Computed values

Q: What does DFT-LDA give for β-ZrSi (Cmcm)?
A: The V/N is 16.9 Å3/atom.
When it is measured, the volume is 17.49 Å³/atom (diffraction).

Task: estimate the Stillinger-Weber (force field) result for CdHgZn6S8 (P3m1).
Answer: V/N 21.0 Å3/atom